DFT results

We ran HSE06 on FNTi [F-43m, No. 216] (in the unit cell of HfNF) and found that its calculated band gap is 2.80 eV.

When C2SiTi [P3m1, No. 156] is calculated with HSE06, the calculated band gap is 1.65 eV.

When AgBr6Cs2Y [P4/mmm, No. 123] (33% unlike-species pairs, P4/mmm ordering) is calculated with PBEsol, the calculated band gap is 0.18 eV.

When Cd2F6Mg [P-3m1, No. 164] is calculated with GW (G0W0@PBEsol), the calculated band gap is 6.27 eV.

We ran r2SCAN on AlAs6Ga4In [Cm, No. 8] and found that its calculated band gap is 1.02 eV.

When monoclinic HfO2 [P21/c] (-3% biaxial strain in the (100) plane) is calculated with HSE06@PBE, the calculated band gap is 5.81 eV. Experiment gives unstrained HfO2 (monoclinic, P21/c) a band gap of 5.8 eV.

We ran HSE06 on FeSbO4 [Cmmm] (+1.2% uniaxial strain along [010]) and found that its calculated band gap is 3.19 eV.

We ran PBE0@PBE on MgO3Zn2 [Cmc2_1, No. 36] (44% unlike-species pairs, Cmc21 ordering) and found that its calculated band gap is 3.92 eV. As measured, MgO3Zn2 (alloy, P63mc) has a band gap of 3.99 eV (film, optical transmission).

When a freestanding sheet of MoReSSe3 is calculated with PBEsol, the calculated band gap is 0.00 eV.

We ran GW (G0W0@PBE) on AlBN2 [P3m1, No. 156] and found that its calculated band gap is 5.35 eV.

We ran GLLB-SC on BiKLi6O6 [R-3m, No. 166] (uniaxial strain ∥ [1-100]: +1.5%) and found that its calculated band gap is 3.31 eV.

We ran PBE+D3(BJ) on ordered AlSe0.75S0.25 [P3m1, No. 156] and found that its calculated band gap is 1.23 eV.